DFT results

Compound & Space group & System & expt. & Method & Remark & Result \\
\hline
Nb$_3$Mo$_5$ & C2 & - & - & r2SCAN & - & density of states within about 0.2 eV of the Fermi energy 0.502 states/eV per atom \\
Na$_2$HgSnS$_4$ & I$\bar{4}$ & - & - & rev-vdW-DF2 & - & hole effective mass (harmonic mean over directions) 0.646 m_0 \\
Ba2NiAuAs2 & P-6m2 & - & - & PBEsol & - & formation energy from the elements -0.80 eV per atom \\
MgIn$_2$S$_4$ & P$\bar{4}$2m & - & - & PBEsol & - & formation energy from the elements -0.80 eV per atom \\
Bi3AsSe6 & R3m & +1% biaxial strain in the (0001) plane & - & rVV10 & - & elastic strain energy 1.417 meV per atom; average in-plane stress (tensile positive) 0.792 GPa \\
Sc2HfCu2 & P-3m1 & - & - & r2SCAN & doubtful: two programs disagree under PBEsol & ρ$_{0λ}$ averaged over transport directions 24.08 10⁻¹⁶ Ω m²; ρ$_{0λ}$ within the basal plane 23.52 10⁻¹⁶ Ω m² \\
Sr$_2$PtH$_4$ & I4/mmm & +1% biaxial strain parallel to (001) & - & PBEsol & without LO-TO splitting & ω$_{max}$(Γ) 1995 cm-1 \\
CuAlSn$_2$O$_6$ & R3 & - & - & r2SCAN & doubtful: the average over energy may be far from the value at the Fermi level itself, and can even change the other way & density of states within about 0.2 eV of the Fermi energy 0.651 states/eV per atom \\
Sr2Al2O5 & C2/m & - & - & PET-OMat-S (machine-learned potential) & - & Hill shear modulus 60.42 GPa; Hill-averaged Young's modulus 152.8 GPa; VRH Poisson's ratio 0.265; longitudinal sound velocity v$_l$ (polycrystalline) 6.603 km s⁻¹; isotropic aggregate V$_S$ 3.734 km s⁻¹; Debye temperature Θ$_D$ from the average sound velocity 523.6 K \\
YSc$_4$InN$_6$ & Pm & - & - & r2SCAN+D3(BJ) & doubtful: it includes the strain energy of another functional's geometry & formation energy from the elements -1.81 eV per atom \\
GeGa$_2$O$_4$ & Ama2 & -2% biaxial strain parallel to (010) & - & PBEsol & without LO-TO splitting & ω$_{max}$(Γ) 815 cm-1 \\
ordered Sc$_{0.5}$Al$_{0.5}$N & R$\bar{3}$m & ε$_{biax}$ = +3% in the (0001) plane, all other strains zero & - & MACE-MPA-0 (machine-learned potential) & - & elastic strain energy 30.02 meV per atom; average in-plane stress (tensile positive) 15.03 GPa \\
YCuAl & C2/m & - & - & MACE-MPA-0 (machine-learned potential) & - & lowest zone-center optical phonon frequency (negative if imaginary) 94.29 cm-1 \\
HgTe & P42/mnm & +0.5% biaxial strain in the (001) plane & HgTe (zinc blende, F-43m): highest zone-centre phonon 116 cm⁻¹ (film, 1.5 K, resonant Raman scattering) & r2SCAN & without LO-TO splitting & ω$_{max}$(Γ) 134 cm-1 \\
MoRu$_3$ & P6$_3$/mmc & - & - & r2SCAN & - & V/N 14.0 Å³ per atom \\
V$_2$Fe & P$\bar{3}$m1 & - & - & HISS & - & calculated band gap E$_g$ 0.00 eV \\
Na$_2$AgPO$_4$ & I$\bar{4}$2m & - & - & r2SCAN & - & calculated band gap E$_g$ 2.14 eV \\
K2SeS & P63mc & +3% biaxial strain in the (0001) plane & - & r2SCAN & - & lowest zone-center optical phonon frequency (negative if imaginary) 42.04 cm-1; ε$_∞$ (isotropic average) 3.350; directionally averaged long-wavelength refractive index 1.830 \\
MgGeP2 & P-4m2 & -0.5% uniaxial strain along [100] & - & PET-OMat-S (machine-learned potential) & - & V/N 22.5 Å³ per atom \\
NiPd$_3$Si$_8$ & Pm$\bar{3}$m & - & - & r2SCAN+rVV10 & doubtful: it includes the strain energy of another functional's geometry & alloy formation enthalpy from the Fm$\bar{3}$m parent compounds NiSi$_2$ and PdSi$_2$ 9.826 meV per atom \\
Ta$_8$Zr$_3$Nb & C2/m & - & - & PET-OMAD-S (machine-learned potential) & - & V/N 18.6 Å³ per atom \\
L12 Ni3Sn & Pm-3m & +1.5% biaxial strain in the (001) plane & - & PBEsol & without LO-TO splitting & ω$_{max}$(Γ) 260 cm-1 \\
Ti3In3Al2 & P-62m & - & - & PBEsol & without LO-TO splitting & ω$_{max}$(Γ) 325 cm-1 \\
Cd$_4$LaY & F$\bar{4}$3m & - & - & PBEsol & - & density of states within about 0.2 eV of the Fermi energy 0.886 states/eV per atom; Hill shear modulus 30.85 GPa; Hill-averaged Young's modulus 79.66 GPa; elastic constant C$_{11}$ 100.3 GPa; elastic constant C$_{12}$ 45.07 GPa; elastic constant C$_{44}$ 33.22 GPa \\
GaN & R3m & - & GaN (wurtzite, P63mc): band gap 3.5 eV & HSE06 & - & calculated band gap E$_g$ 3.08 eV \\
Ba$_2$GeSe$_4$ & P2$_1$/m & - & - & HSE06 & - & formation energy from the elements -1.54 eV per atom \\
CdSc$_2$O$_4$ & Fd$\bar{3}$m & - & - & r2SCAN & - & D$_{calc}$ 4.857 g/cm^3; average nearest-neighbor distance ⟨d$_{NN}$⟩ 2.129 Å; unit-cell parameter a 8.997 Å; Sc–neighbour distance averaged over the 6 closest atoms 2.119 Å \\
BaMg$_2$O$_3$ & Immm & external pressure of 4 GPa & - & PBEsol & - & total (electronic + ionic) dielectric constant 15.2 \\
Fe$_3$PbSi$_2$ & P$\bar{6}$m2 & - & - & r2SCAN & - & V/N 15.9 Å³ per atom \\
ZrWNb$_2$ & Fm$\bar{3}$m & - & - & MACE-MPA-0 (machine-learned potential) & - & elastic constant C$_{11}$ 221.2 GPa; elastic constant C$_{12}$ 113.7 GPa; elastic constant C$_{44}$ -4.57 GPa \\
GaS & R3m & +1.5% biaxial strain parallel to (0001) & - & rev-vdW-DF2 & - & elastic strain energy 3.406 meV per atom; average in-plane stress (tensile positive) 1.863 GPa \\
kesterite Cu₂GeS₄Zn & I4̄ & - & band gap 2.25 eV (single crystal, spectroscopic ellipsometry at room temperature) & r2SCAN & - & calculated band gap E$_g$ 1.02 eV \\